First-principles data

Calculations on Ag2In [Pmmn] with MACE-MPA-0 (machine-learned potential) yield a volume of 20 Å³/atom. Calculations on Nb₂Ta [C2/m] with MS1 yield a volume of 18 Å³/atom. Calculations on AgYAl₄ [Immm] with PBEsol yield a volume of 19 Å³/atom. Calculations on NbW₄Mo [C2/m] with vdW-DF2 yield a volume of 17 Å³/atom. With LDA, we obtain for Al₃PAs₂ [Imm2] (at 8 GPa) a volume of 20 Å³/atom. Calculations on CrC [Fm-3m] (+0.8% biaxial strain in the (110) plane) with PBEsol yield a volume of 8 Å³/atom. With PBEsol, we obtain for Ga₃AlP₄ [P-4m2] a volume of 20 Å³/atom. With PET-OMAD-S (machine-learned potential), we obtain for ZrAuGa [P-6m2] a volume of 18 Å³/atom. Calculations on Ta₂WCB₂ [Amm2] with PET-MAD-S 1.6 (machine-learned potential) (remark: doubtful: it relaxed to a cell whose proportions differ from the given one's by over 8%) yield a volume of 12 Å³/atom. Calculations on SrNaN [I4mm] with HSE06 yield a volume of 17 Å³/atom. Calculations on Rb₂HfCl₂I₄ [C2/m] (+0.5% uniaxial strain along [100]) with HSE06 yield a volume of 40 Å³/atom. Calculations on Mo₃W [Pm-3n] with r2SCAN yield a volume of 16 Å³/atom. With r2SCAN, we obtain for BaMgZn2 [Amm2] a volume of 28 Å³/atom. As measured, RhSn2 (I4/mcm) has a volume of 19.37 Å³/atom (diffraction). Calculations on RhSn2 [Fm-3m] with r2SCAN yield a volume of 21 Å³/atom. Calculations on Mg₄Sn₃GeSb₈ [P1] with r2SCAN yield a volume of 34 Å³/atom. Calculations on Mo₂VN₃ [Amm2] with PBEsol yield a volume of 9 Å³/atom. Calculations on MgHgS₂ [P-4m2] (-3% uniaxial strain along [100]) with r2SCAN yield a volume of 24 Å³/atom. Calculations on RbCdIrBr6 [P312] with TM yield a volume of 34 Å³/atom. Calculations on Fe₇Ga [Fm-3m] with PET-OMat-S (machine-learned potential) yield a volume of 12 Å³/atom. Experimentally, MgO (Fm-3m) has a volume of 9.35 Å³/atom (300 K, diffraction). Calculations on MgO [P63mc] with r2SCAN yield a volume of 12 Å³/atom. With MACE-MPA-0 (machine-learned potential), we obtain for InGa₂N₃ [I-4m2] (+3% uniaxial strain along [001]) a volume of 13 Å³/atom. With HSE06, we obtain for Mg₂ZnCdSn₂O₈ [Imm2] a volume of 12 Å³/atom. Calculations on MgCN₂ [C2/m] with PBEsol yield a volume of 11 Å³/atom. Experimentally, BeSiN2 (Pna21) at ambient pressure has a volume of 8.36 Å³/atom (diffraction). With PET-OMat-S (machine-learned potential), we obtain for chalcopyrite BeSiN₂ (at 5 GPa) a volume of 8 Å³/atom.